According to HSE06@PBE, a sheet of Bi2SSeTe (space group R3m) (layer count 2) (remark: doubtful) has an ionization energy of 5.96 eV.
According to r²SCAN, La2Zn (space group I4/mcm) has a calculated band gap of 0.00 eV.
According to GGA-PBE, HgCd (space group R-3m) has a volume of 24.9 Å³/atom.
At the LDA level, a sheet of PdNb2S6 (space group C2/m) (1 layer) shows a work function of 5.92 eV.
According to PET-OMat-S (machine-learned potential), substitutional Bi on the Cd site in CdAl2S4 (cadmium aluminum sulfide) (space group I4_1/amd) (1-in-4 replacement) has a substitution energy of 2.33 eV.
At the B3LYP level, Sr2NiMoO6 (strontium nickel molybdate) (space group I4/m) shows a calculated widest gap near the Fermi level of 3.102 eV, a calculated gap between filled and empty levels of 3.102 eV and a largest spin moment on one atom of 1.686 μB. In experiments on it, the ordered moment is 1.92 μB (for Ni, 2 K, neutron powder diffraction). In experiments on Sr2NiMoO6 (I4/m), the band gap is 2.1 eV (nanostructure, optical absorption).
According to r²SCAN, MnFeCo2 (space group P4mm) has a density of states within about 0.2 eV of the Fermi level of 0.735 states/eV per atom, a mean Fermi velocity of 3.296 10⁵ m/s, a spin polarisation near the Fermi level of -32.71 % and a largest spin moment on one atom of 2.970 μB.
At the r2SCAN+D3(BJ) level, substitutional Sb on the Se site (site 2 of 3) in In3GaSe3S (space group P3m1) (1-in-12 replacement) (remark: doubtful) shows a net spin moment of the cell of 0.345 μB and a largest spin moment on one atom of 0.096 μB.